| Formula | Space group | System | Theory | Remark | Result | experiment |
|---|---|---|---|---|---|---|
| Mn1 O6 Sr2 Ti1 | P4/mmm | under biaxial strain of +1.6% in the (001) plane, other dimensions fixed | GGA-PBE | not the ground state | highest spin moment of any atom 2.681 μ_B; strain energy 6.491 meV atom⁻¹; mean in-plane stress σ∥ (positive = tensile) 5.672 GPa | - |
| α-gallium oxide | R3̄c | - | GGA-PBEsol | - | volume per atom 9.7 Å³/atom | Ga2O3 (C2/m): volume 10.44 Å³/atom (273 K, diffraction) |